DFT results

At the HISS level, the (100) surface of Pt7Sn3 in C2/m (22.8 Å film) shows a theoretical band gap of 0.00 eV.

According to DFT-r2SCAN, the (110) facet of FeIr2Ni8 in C2/m (10.3 Å film) (remark: doubtful) has a work function of 4.74 eV.

According to DFT-r2SCAN, La4Zn4AlIn3 in Pm has a density of 6.618 g/cm³, a mean distance to the nearest neighbour of 2.872 Å, a lattice constant a of 7.811 Å, a lattice constant b of 4.764 Å, a lattice constant c of 8.016 Å and a β of the conventional cell of 90.46 °.

At the HISS level, the (001) facet of Pb2CdTe3 in Immm (19.9 Å film) shows an electron affinity of 4.17 eV.

According to PBEsol+D3(BJ), Cd2Hg2STe3 in R3m (remark: doubtful: it includes the strain energy of another functional's geometry) has a formation energy of -0.17 eV per atom.

According to DFT-PBEsol, a mercury-for-zinc substitution (4-fold site) in Ca2Zn3GaGe4 in C222 (1 in 9) (remark: doubtful: it relaxed to a cell whose proportions differ from the given one's by over 8%) has a density of states within about 0.4 eV of the Fermi level of 0.242 states/eV per atom.

According to WC, the (10-11) facet of Au3Cu in P63/mmc (10.1 Å film) has a surface energy of 1.54 J/m².

At the DFT-r2SCAN level, the (101) facet of Y2ScIn2 in P4/mbm (7.6 Å film) shows a mean distance to the nearest neighbour of 3.018 Å, a distance between the film's outermost nuclei of 6.410 Å and a shortest distance between two atoms of 2.868 Å.

According to rev-vdW-DF2, a neutral S vacancy (next to 2 Cd and 2 Mg) in MgCd5S2Te4 in Cm (24-atom cell, from the pure elements) (remark: doubtful: it includes the strain energy of another functional's geometry) has a formation energy of 3.09 eV.

According to DFT-PBEsol, the (110) facet of LiTiFePt in F-43m (4.2 Å film) (remark: doubtful) has a surface energy of 1.69 J/m².

According to DFT-r2SCAN, BaSrRu2O6 in Imm2 has a formation energy of -2.06 eV per atom.

According to DFT-PBEsol, MgAg2SnSe4 in C2 has a volume of 26.7 Å³ per atom.

At the DFT-PBEsol level, a tantalum-for-vanadium substitution (next to 2 Ti, 3 V and 9 W) in Ti2V5W5 in P3m1 (1 in 15) shows a density of states within about 0.4 eV of the Fermi level of 1.177 states/eV per atom.

According to DFT-PBEsol, scheelite SrWO4 in I41/a has a bulk modulus of 72 GPa. In experiments on it, the bulk modulus is 63 GPa (scheelite, powder, ADXRD in diamond-anvil cell).

At the PET-OMAD-S (machine-learned potential) level, BaMgGa in P4/nmm shows a volume of 29.5 Å³ per atom.

According to DFT-PBEsol, a (10-10) film of La6GaSb2 (about 15 Å thick (on the ordered crystal's own axes), with Ce for the outermost La) (remark: doubtful) has a density of states within about 0.2 eV of the Fermi level of 2.071 states/eV per atom.

At the WC level, Ni5Si in Pmmn shows a net magnetic moment of 0.06 μB per atom.

At the PET-OMAD-S+D3(BJ) (machine-learned potential) level, TiSn3S8 in P2/m (remark: doubtful: it relaxed to a cell whose proportions differ from the given one's by over 8%) shows a shear modulus (Hill average) of 27.88 GPa, a Young's modulus (Hill average) of 69.78 GPa and a Poisson's ratio (Hill average) of 0.252.

According to MACE-MPA-0 (machine-learned potential), Y2Ru3Ni in R-3m has a volume of 17.5 Å³ per atom.

According to r²SCAN+SOC, an aluminum-for-zinc substitution (next to 10 Zn) in MgHfZn11 in P-1 (1 in 22) has a density of states within about 0.4 eV of the Fermi level of 0.216 states/eV per atom.

At the WC level, a gallium-for-silicon substitution (site 2 of 5) in GeSi5 in P-6m2 (1 in 40) (remark: doubtful: it includes the strain energy of another functional's geometry) shows a substitution energy of 0.33 eV.

According to DFT-r2SCAN, La2H5 in I41/amd (remark: doubtful: it includes the strain energy of another functional's geometry) has a formation energy of -0.72 eV per atom.

According to DFT-HSE06, a (110) film of HfCu2In (about 9 Å thick, with Co for the outermost Cu) has a theoretical band gap of 0.00 eV.

At the r²SCAN+rVV10 level, Be substituting for Co in hcp Co in P63/mmc (1 in 36) (remark: doubtful) shows a net spin moment of the cell of 60.45 μB.

At the DFT-HSE06 level, In4Al10GeSb13 in P1 shows a theoretical widest gap near the Fermi level of 1.269 eV and a theoretical gap between filled and empty levels of 0.000 eV.

According to DFT-PBEsol, TiNi3Al4 in I4/mmm has a volume of 12.9 Å³ per atom.

According to HISS, the (10-10) facet of Co3Pd in P63/mmc (8.9 Å film) (remark: doubtful: it includes the strain energy of another functional's geometry) has a surface energy of 0.85 J/m².

At the DFT-HSE06 level, MgCu2SiS3Se in Cm shows a lattice constant a of 5.480 Å, a lattice constant b of 5.479 Å and a lattice constant c of 6.493 Å.

At the DFT-PBEsol level, Ba2UMnS5O in I4mm shows a theoretical band gap of 0.24 eV.

According to DFT-PBEsol, Pt6Ga8Si in R-3 (remark: without LO-TO splitting) has a highest zone-center phonon frequency of 322 cm⁻¹.

At the vdW-DF-cx level, the (100) surface of Ba2SrAg in Pnma (4.2 Å film) (remark: doubtful: it includes the strain energy of another functional's geometry) shows a surface energy of 0.82 J/m².

According to DFT-PBEsol, the (10-11) facet of V7Fe6 in R-3m (4.0 Å film) (remark: doubtful) has a surface energy of 3.38 J/m².